{"formula": "cubic TaPdCu4", "sg": "F-43m, #216", "xc": "TM", "cell volume per atom [A^3/atom]": 12.7}
{"formula": "monoclinic HfSe3", "sg": "P2_1/m, #11", "xc": "rVV10", "cell volume per atom [A^3/atom]": 24.4}
{"formula": "ilmenite-type ZnSnO3", "sg": "R-3", "case": "+3% biaxial strain in the (0001) plane", "xc": "rigid-ion Morse (force field)", "cell volume per atom [A^3/atom]": 11.7}
{"formula": "rhombohedral ordered MgSe0.5Te0.5", "sg": "R-3m, #166", "case": "under an applied pressure of 2 GPa", "xc": "PBEsol", "cell volume per atom [A^3/atom]": 22.2}
{"formula": "HfTa2AlC4", "sg": "Pmmm", "xc": "r2SCAN", "cell volume per atom [A^3/atom]": 11.1}
{"formula": "CaBi2HfO6", "sg": "R3", "case": "-1.2% biaxial strain in the (0001) plane", "xc": "MN15", "cell volume per atom [A^3/atom]": 14.4}
{"formula": "monoclinic ordered AuAlS0.5Se1.5", "sg": "C2, #5", "xc": "PBEsol", "cell volume per atom [A^3/atom]": 22.4}
{"formula": "YHfAs", "sg": "P4/nmm", "xc": "optB88-vdW", "cell volume per atom [A^3/atom]": 22.1}
{"formula": "stannite Ag2ZnSiSe4", "sg": "I-42m", "xc": "sX-LDA", "cell volume per atom [A^3/atom]": 23.6}
{"formula": "orthorhombic ordered AlAs0.25Sb0.75", "sg": "Amm2, #38", "case": "under an applied pressure of 1 GPa", "xc": "PBEsol", "cell volume per atom [A^3/atom]": 27.2}
{"formula": "tetragonal Sc2ZrGaC", "sg": "P4/mmm, #123", "xc": "PBEsol", "cell volume per atom [A^3/atom]": 17.4}
{"formula": "tetragonal Cs2BiOF5", "sg": "I4mm, #107", "xc": "PBEsol", "remark": "doubtful: two programs disagree under PBEsol", "cell volume per atom [A^3/atom]": 22.5}
{"formula": "orthorhombic ordered HfSi0.75Ge0.25", "sg": "Pmm2, #25", "xc": "r²SCAN+SOC", "cell volume per atom [A^3/atom]": 20.2}
{"formula": "tetragonal K2SrSnTe4", "sg": "I-42m, #121", "case": "uniaxially strained by +0.75% along [100]", "xc": "SevenNet-0+D3(BJ) (machine-learned potential)", "cell volume per atom [A^3/atom]": 34.1}
{"formula": "D022 VNi3", "observed": "volume 11.14 Å³/atom (diffraction)", "xc": "r2SCAN", "cell volume per atom [A^3/atom]": 10.9}
{"formula": "alpha-Mg2C3", "xc": "PBEsol", "cell volume per atom [A^3/atom]": 12.5}
{"formula": "rhombohedral NaAgBr6", "sg": "R-3, #148", "xc": "r2SCAN", "cell volume per atom [A^3/atom]": 29.5}
{"formula": "orthorhombic Y2Ru2Ga", "sg": "Immm, #71", "xc": "PBEsol", "cell volume per atom [A^3/atom]": 19.5}
{"formula": "tetragonal ZrTi2Si2", "sg": "P4/mbm, #127", "xc": "PBEsol", "cell volume per atom [A^3/atom]": 15.9}
{"formula": "tetragonal Cr3MnGa2", "sg": "P4mm, #99", "xc": "r2SCAN", "cell volume per atom [A^3/atom]": 12.0}
{"formula": "cubic ordered Mg0.25Cd0.75Te", "sg": "P-43m, #215", "xc": "PET-MAD-S 1.6 (machine-learned potential)", "cell volume per atom [A^3/atom]": 34.8}
{"formula": "tetragonal HfAg2Au", "sg": "I4/mmm, #139", "xc": "PBEsol", "cell volume per atom [A^3/atom]": 17.5}
{"formula": "In6NP4As", "sg": "P3m1", "xc": "PBEsol", "cell volume per atom [A^3/atom]": 24.1}
{"formula": "trigonal K2AgIrCl6", "sg": "P-3m1, #164", "xc": "Hartree-Fock", "cell volume per atom [A^3/atom]": 33.9}
{"formula": "rhombohedral Sn3SbO4F3", "sg": "R3, #146", "xc": "r2SCAN", "cell volume per atom [A^3/atom]": 17.9}
{"formula": "hexagonal LiBaAs", "sg": "P6_3/mmc, #194", "xc": "PBEsol", "cell volume per atom [A^3/atom]": 26.3}
{"formula": "tetragonal Zr4PtAg", "sg": "P4/mmm, #123", "xc": "r2SCAN", "cell volume per atom [A^3/atom]": 20.7}
{"formula": "tetragonal RhCu", "sg": "P4mm, #99", "xc": "HSE12", "cell volume per atom [A^3/atom]": 12.8}
{"formula": "Hf2Ti2SSe7", "sg": "P3m1", "case": "+2% biaxial strain in the (0001) plane", "xc": "vdW-DF2", "cell volume per atom [A^3/atom]": 26.7}
{"formula": "orthorhombic ordered Sr3Mg1.5Zn0.5Cu", "sg": "Cmmm, #65", "xc": "HSE06", "cell volume per atom [A^3/atom]": 32.7}
{"formula": "HP1-SiS2", "sg": "P2_1/c, #14", "case": "under an applied pressure of 8 GPa", "observed": "SiS2 (I-42d) at ambient pressure: volume 21.34 Å³/atom (diffraction)", "xc": "PET-OMAD-S+D3(BJ) (machine-learned potential)", "cell volume per atom [A^3/atom]": 17.2}
{"formula": "monoclinic LiSeS7", "sg": "Cm, #8", "xc": "BEEF-vdW", "cell volume per atom [A^3/atom]": 23.0}